First-principles data

Calculations on ZrCu2Zn intermetallic in Fm-3m with DFT (PBEsol) yield a volume of 14.4 Å³ per atom. Experiment gives it a volume of 14.75 Å³/atom (diffraction).